Computed values

1. β-LiPb in Pm-3m: PBEsol volume 21.7 Å³ per atom [lab value: volume = 21.84 Å³/atom (diffraction)]
2. Ta3Sb in Pm-3n: PET-MAD-S 1.6 (machine-learned potential) volume 18.3 Å³ per atom [lab value: volume = 18.24 Å³/atom (diffraction)]
3. rhombohedral Ir3Sn2S2 in R-3m: PW91 volume 18.8 Å³ per atom
4. cubic CsRb3I4 in Pm-3m: PBEsol volume 50.7 Å³ per atom
5. CsCl-type CaPd: LDA volume 20.0 Å³ per atom
6. rhombohedral InBPSb in R3m, biaxially strained by -1.5% in the (0001) plane: PBE+rVV10L volume 21.5 Å³ per atom
7. hexagonal LuAuGe in P63mc, P = 12 GPa: MACE-MPA-0 (machine-learned potential) volume 18.2 Å³ per atom [lab value: LuAuGe (P63mc) at ambient pressure: volume = 19.68 Å³/atom (diffraction)]
8. alpha2-Ti3Al: PBEsol volume 16.1 Å³ per atom [lab value: volume = 16.72 Å³/atom (300 K, diffraction)]
9. trigonal NiCuSn2 in P-3m1: revPBE volume 18.9 Å³ per atom
10. tetragonal Na2HgO2 in I4/mmm: r2SCAN volume 15.2 Å³ per atom [lab value: volume = 15.58 Å³/atom (diffraction)]
11. B11 ZrAg in P4/nmm, +2.4% uniaxial strain along [110]: PET-MAD-S 1.6 (machine-learned potential) volume 20.3 Å³ per atom [lab value: unstrained ZrAg (P4/nmm): volume = 19.85 Å³/atom (diffraction)]
12. hexagonal AuAg2Pd in P-6m2: AM05 volume 16.3 Å³ per atom
13. cubic BaZn in Pm-3m: PET-OMAD-S (machine-learned potential) volume 31.9 Å³ per atom
14. cubic TcSi in P213: PET-OMAD-S (machine-learned potential) volume 13.2 Å³ per atom
15. rock-salt TaC in Fm-3m, at 4 GPa: PBEsol volume 10.8 Å³ per atom [lab value: TaC (Fm-3m) at ambient pressure: volume = 11.04 Å³/atom (diffraction)]
16. orthorhombic W2CSi in Pmm2: LDA volume 12.8 Å³ per atom